Be₂SnGeAs₄ in I4̄, ε_biax = -1% in the (001) plane
functional: PET-OMat-S (machine-learned potential)
lowest zone-center optical phonon frequency (negative if imaginary): 85.06 cm⁻¹

La₂Ir₂Pd in C2/m
functional: r²SCAN
average DOS within approximately ±0.4 eV of the Fermi level: 0.545 states/eV per atom
highest Γ-point phonon frequency of the simulation cell: 184.1 cm⁻¹

ZrNbGe₂Sb₂ in P4mm, ε_biax = -3% in the (001) plane, all other strains zero
functional: LDA
average DOS within approximately ±0.2 eV of the Fermi level: 0.257 states/eV per atom
E_strain: 35.70 meV atom⁻¹
half-trace of the in-plane stress tensor (compression negative): -10.50 GPa

Mo₃S₃Se₂Te in P3m1, ε_[11̄00] = +0.8%, uniaxial
functional: GFN1-xTB (tight binding)
remark: doubtful: it relaxed to a cell whose proportions differ from the given one's by over 8%; without LO-TO splitting
top zone-centre optical mode: 380 cm⁻¹

Ni₃Si in I4/mmm, constrained to the Ni₃Ge lattice
functional: LDA
magnetic moment: 0.00 μ_B/atom

Co4Ni2Al5In in I4/mmm
functional: PBEsol+SOC
average DOS within approximately ±0.4 eV of the Fermi level: 0.574 states/eV per atom

Ba10SbP7 in C2
functional: PET-OMAD-S (machine-learned potential)
ΔHf: -1.02 eV atom⁻¹

Mn2Fe2HfZrSi4 in C222, +1.8% shear strain between [010] and [001]
functional: HSE
computed band gap Eg: 0.00 eV

TiTaNb₂ in Pmmm
functional: HSE
remark: without LO-TO splitting
top zone-centre optical mode: 226 cm⁻¹

TaRu5 in Cmmm, on the lattice of TaNi5
functional: PET-OMat-S (machine-learned potential)
lowest zone-center optical phonon frequency (negative if imaginary): 173.1 cm⁻¹

B1 AlN, ε_biax = -2.4% in the (001) plane
functional: WC
volume per atom: 8.1 Å³ per atom
measured: unstrained AlN (P63mc): volume = 10.43 Å³/atom (diffraction)

MgBiSbF₈ in Cm
functional: PET-MAD-S 1.6+D3(BJ) (machine-learned potential)
ΔHf: -2.90 eV atom⁻¹

TaPd in P4/nmm, +1.6% uniaxial strain along [100], other dimensions held
functional: HISS
computed band gap Eg: 0.00 eV

KCuF2 in I-42d
functional: PET-MAD-S 1.6+D3(BJ) (machine-learned potential)
remark: without LO-TO splitting
top zone-centre optical mode: 361 cm⁻¹

Pb₂C in I4̄m2
functional: GGA-PBEsol
lowest zone-center optical phonon frequency (negative if imaginary): 31.94 cm⁻¹

NbTa₂C₃ in C2/m
functional: r2SCAN+SOC
volume per atom: 11.1 Å³ per atom

HfPb2GeO8 in Pmmm
functional: CAM-B3LYP
computed lowest direct bandgap: 4.434 eV

Zr4PdAg in P4/mmm
functional: r²SCAN
ρ: 7.753 g/cc
avg. NN distance rNN: 2.957 Å
length of lattice vector a: 3.302 Å
cell length c: 11.37 Å
mean distance d_avg of the 8 nearest atoms from the Ag site: 3.017 Å

gamma′-Ni3Al in Pm-3m, +2% uniaxial strain along [001]
functional: optB86b-vdW
magnetic moment: 0.18 μ_B/atom
measured: unstrained Ni3Al (L12, Pm-3m): saturation moment per atom = 0.0575 μB

CdHg2Zn2Se5 in R3m, +3.6% biaxial strain in the (0001) plane, other dimensions held
functional: LDA
computed band gap Eg: 0.00 eV

Rb2PdH2 in I4/mmm
functional: optB86b-vdW
volume per atom: 23.0 Å³ per atom

TaZrWMo in F4̄3m
functional: PET-OMAD-S (machine-learned potential)
remark: without LO-TO splitting
top zone-centre optical mode: 215 cm⁻¹

CsK2Cl3 in P-3m1, on the lattice of CsK2Br3
functional: PET-MAD-S 1.6+D3(BJ) (machine-learned potential)
lowest zone-center optical phonon frequency (negative if imaginary): 44.74 cm⁻¹

Zn₃CdHg₂Se₄Te₂ in Cm
functional: r2SCAN+rVV10
energy of mixing ΔE_mix (reference states: Cd₂HgSe₂Te and Zn₂HgSe₂Te, both in space group P3m1): 8.377 meV atom⁻¹

Pt₂CuAl in P4/mmm
functional: mBEEF
computed band gap Eg: 0.00 eV

K₄IBrCl₂F₄ in Amm2
functional: LAK
remark: doubtful: it includes the strain energy of another functional's geometry
ΔHf: -2.11 eV atom⁻¹

HfZnIn₂ in P4/mmm
functional: PET-OMAD-S (machine-learned potential)
ΔHf: -0.18 eV atom⁻¹

Cs₄ClBr₃ in Pm3̄m
functional: r2SCAN+SOC
ΔHf: -2.14 eV atom⁻¹

ScAlN2 in P-4m2, +1% biaxial strain in the (001) plane
functional: GW (G0W0 from HSE06)
computed lowest direct bandgap: 4.703 eV

HfTe3 in P21/m
functional: rVV10
average DOS within approximately ±0.4 eV of the Fermi level: 0.353 states/eV per atom
highest Γ-point phonon frequency of the simulation cell: 170.2 cm⁻¹

MoRu₃Si₄ in R3
functional: BEEF-vdW
ΔHf: -0.52 eV atom⁻¹

WGeSi in I4mm
functional: HISS
incompressibility: 233 GPa